DFT results

[r2SCAN] LiLaAlGe2 (P3m1): average volume per atom = 23 A^3/atom
[r2SCAN+D4] C6H8O2N3Cl (P2_1/c): average volume per atom = 10 A^3/atom [measured: volume 10.38 Å³/atom (298 K, diffraction)]
[r2SCAN+U] Cu7V6O19 (P-1): average volume per atom = 11 A^3/atom
[r2SCAN] CaTiN2 (I4_1/amd): average volume per atom = 12 A^3/atom [measured: CaTiN2 (Pmmn): volume 13.41 Å³/atom (293 K, diffraction)]
[r2SCAN+U] Sr16V12O39 (P1): average volume per atom = 12 A^3/atom
[r2SCAN] Fe3SnGe2 (P6/mmm): average volume per atom = 16 A^3/atom
[r2SCAN] Ba5Y3Se8 (R-3m): average volume per atom = 31 A^3/atom
[r2SCAN] LaNiPt3B (P6/mmm): average volume per atom = 16 A^3/atom
[r2SCAN] C15 ZrZn2 (Fd-3m): average volume per atom = 17 A^3/atom [measured: volume 16.86 Å³/atom (diffraction)]
[r2SCANh] FeAsS (P2_1/c): average volume per atom = 14 A^3/atom [measured: volume 14.62 Å³/atom (diffraction)]
[r2SCAN] MnGa3 (Pm-3m): average volume per atom = 16 A^3/atom
[r2SCAN] CaPdZn (Pnma): average volume per atom = 20 A^3/atom
[r2SCAN] AgMgF3 (R-3c): average volume per atom = 12 A^3/atom
[r2SCAN+rVV10] LaGaO3 (Pcca): average volume per atom = 14 A^3/atom [measured: LaGaO3 (Pnma): volume 11.74 Å³/atom (diffraction)]
[r2SCAN] FeCoSi2 (P2_1): average volume per atom = 11 A^3/atom
[r2SCAN] Zr2CdZn2 (I4/mmm): average volume per atom = 19 A^3/atom
[r2SCAN] Ti3Ru (Immm): average volume per atom = 16 A^3/atom
[r2SCAN] BaBAsO5 (P3_121): average volume per atom = 14 A^3/atom [measured: BaBAsO5 (P31): volume 13.54 Å³/atom (diffraction)]
[r2SCAN] CuNiGe2O6 (P-1): average volume per atom = 11 A^3/atom
[r2SCAN+rVV10] SrZrGeO5 (C2/c): average volume per atom = 14 A^3/atom
[r2SCAN+U] NaLiFe2Si4O12 (C2): average volume per atom = 11 A^3/atom
[r2SCAN] Mg2Cu3Zn (P6_3/mmc): average volume per atom = 14 A^3/atom
[r2SCAN] cubic SrTiO3: average volume per atom = 12 A^3/atom [measured: volume 11.91 Å³/atom (diffraction)]
[r2SCAN] Ti6InSb (Amm2): average volume per atom = 18 A^3/atom
[r2SCAN] Fe7Ni5 (Cmmm): average volume per atom = 11 A^3/atom
[r2SCAN] Fe3Rh4Ga (P4/mmm): average volume per atom = 13 A^3/atom
[r2SCAN+rVV10] In2AlAsSe3 (Cm): average volume per atom = 28 A^3/atom
[r2SCAN] CaNi2GeSb (I4mm): average volume per atom = 18 A^3/atom
[PBE0] Ca5(BO3)3Cl (C222_1): average volume per atom = 13 A^3/atom
[HSE06] half-Heusler ZrPtSn: average volume per atom = 21 A^3/atom
[HSE06] Sc2IrO6 (P321): average volume per atom = 12 A^3/atom
[r2SCAN] Na3Ca4(PO4)3(TeO3) (P6_3): average volume per atom = 13 A^3/atom